DFT results

We ran HSE06 on L21 InMnNi2 and found that its E_form is -0.31 eV atom⁻¹. In the lab, it shows a formation enthalpy of -97.99 kJ/mol, or -0.2539 eV/atom (298 K, direct reaction calorimetry). When α-dimagnesium silicate is calculated with revPBE, the mean atomic volume is 11.0 A^3/atom. When it is measured, the volume is 10.36 Å³/atom (295 K, diffraction). When trigonal calcium diiodide (P-3m1) is calculated with BLYP (remark: it relaxed far from the starting structure), the mean atomic volume is 74.3 A^3/atom. We ran vdW-DF2 on orthorhombic barium zinc oxysulfide (Cmcm) and found that its E_form is -2.02 eV atom⁻¹. When K4Si23 (Pm-3n) is calculated with r²SCAN+rVV10, the mean atomic volume is 20.1 A^3/atom. When K4Si23 (Pm-3n) is measured, the volume is 20.24 Å³/atom (diffraction). We ran r²SCANh on Tl3CuNb2Se12 (P21/c) and found that its mean atomic volume is 27.8 A^3/atom. When it is measured, the volume is 26.09 Å³/atom (175 K, diffraction). When CuHg(SeO3)2 (P21/c) is calculated with LDA, the E_form is -0.88 eV atom⁻¹. When ScAu2 (I4/mmm) is calculated with AM05, the mean atomic volume is 17.8 A^3/atom. When zinc-blende copper monoiodide is calculated with BEEF-vdW, the B0 is 32 GPa. Experiment gives it a bulk modulus of 35.5 GPa. When L21 SnMnRh2 is calculated with SCAN, the a-axis lattice constant is 6.235 angstrom. When it is measured, a = 6.252 Å (L21, 298 K). We ran revPBE on Bi12SiO20 (I23) and found that its G_iso is 14.3 GPa, its polycrystalline Young's modulus E is 38.4 GPa, its ν (polycrystalline) is 0.339, its stiffness matrix element C11 is 81.7 GPa, its stiffness matrix element C12 is 18.7 GPa and its stiffness matrix element C13 is 18.7 GPa. Experimentally, Bi12SiO20 (I23) has a shear modulus of 33 GPa, a Young's modulus of 84 GPa, a Poisson's ratio of 0.28, a C11 of 129.8 GPa (cubic, single crystal, 298 K) and a C12 of 29.4 GPa (sillenite). When rock-salt lithium fluoride is calculated with HSE06, the a-axis lattice constant is 4.011 angstrom. When LiF (Fm-3m) is measured, a = 4.028 Å (NaCl type). When monoclinic cobalt diphosphide (P21/c) is calculated with r2SCAN, the a-axis lattice constant is 5.528 angstrom, the lattice constant b is 5.532 angstrom, the c-axis lattice parameter is 5.594 angstrom and the lattice angle β is 114.36 degrees. Experiment gives it a = 5.55, b = 5.54, c = 5.61 Å (powder, on the paper's own axes). When rock-salt TiC (Fm-3m) is calculated with LDA, the a-axis lattice constant is 4.261 angstrom. In the lab, it shows a = 4.33 Å (NaCl type, powder, ball-milled 5 h, nominal composition Ti55C45, XRD). We ran BEEF-vdW on Ba2TiO4 (P21/c) and found that its E_form is -3.11 eV atom⁻¹. When it is measured, the formation enthalpy is -2243 kJ/mol. We ran SCAN on Nb3Ir (Pm-3n) and found that its compressional wave velocity vp is 5.80 km s⁻¹, its transverse acoustic velocity is 3.10 km s⁻¹ and its Debye temperature θD is 398 K. Experimentally, it has a Debye temperature of 377 K (A15). We ran r²SCANh on beta-FeB (Pnma) and found that its Fe spin magnetic moment ms is 2.59 Bohr magnetons. Experimentally, FeB (Pnma) has an ordered moment of 1.1 μB (for Fe, 4 K, magnetisation). When CrVO4-type indium orthovanadate (r2SCAN-optimized structure) is calculated with HSE06, the calculated band gap Eg is 4.71 eV. We ran revTPSS on calcite-type GaBO3 (R-3c) and found that its mean atomic volume is 8.7 A^3/atom. In experiments on it, the volume is 8.53 Å³/atom (100 K, diffraction). When rhombohedral silver tantalate (R3c) is calculated with revPBE, the mean atomic volume is 12.8 A^3/atom. In experiments on it, the volume is 12.10 Å³/atom (diffraction). We ran BEEF-vdW on zinc-blende cadmium monosulfide and found that its stiffness matrix element C33 is 62.2 GPa, its stiffness matrix element C44 is 23.8 GPa and its stiffness matrix element C66 is 23.8 GPa. We ran r²SCAN+rVV10 on rock-salt AgBr (Fm-3m) and found that its E_form is -0.44 eV atom⁻¹. Measurements on AgBr (Fm-3m) find a formation enthalpy of -99.5 kJ/mol (298 K). We ran r²SCAN0 on cubic WCoBa2O6 (Fm-3m) and found that its calculated band gap Eg is 4.29 eV. In the lab, WCoBa2O6 (Fm-3m) shows a band gap of 2.46 eV (powder, diffuse reflectance). We ran r²SCAN0 on tetragonal gadolinium copper oxide (I4/mmm) (remark: in its own antiferromagnetic order) and found that its net magnetic moment μ is 0.00 Bohr magnetons per atom. When cubic silicon diphosphate (Pa-3) is calculated with HSE06+D3, the ω_max(Γ) with LO-TO splitting is 1392 1/cm. When hexagonal rhenium tetraboride (P63/mmc) is calculated with optB86b-vdW, Reuss's bound, as under hydrostatic pressure, the B0 is 302 GPa. When BaTiSi3O9 (P-6c2) is calculated with r²SCAN+D4, the mean atomic volume is 13.3 A^3/atom. Measurements on it find a volume of 13.31 Å³/atom (diffraction). We ran PBEsol on YCu2 (Imma) and found that its stiffness matrix element C33 is 135 GPa, its stiffness matrix element C44 is 15.5 GPa and its stiffness matrix element C66 is 16.6 GPa. We ran OFR2 on L12 Pd3Fe (Pm-3m) and found that its a-axis lattice constant is 3.836 angstrom. In experiments on Pd3Fe (Pm-3m), a = 3.851 Å (cP4, L1_2 type). When K3B6O10Br (R3m) is calculated with vdW-DF2, the a-axis lattice constant is 10.264 angstrom and the c-axis lattice parameter is 8.980 angstrom. Experiment gives it a = 10.125, c = 8.869 Å (296 K, diffraction). When monoclinic strontium monoaluminate (P21) is calculated with PBEsol, the mean atomic volume is 13.7 A^3/atom. In experiments on it, the volume is 13.71 Å³/atom (diffraction). When tetragonal AuCsBr3 perovskite is calculated with revPBE+D3, the E_form is -0.86 eV atom⁻¹.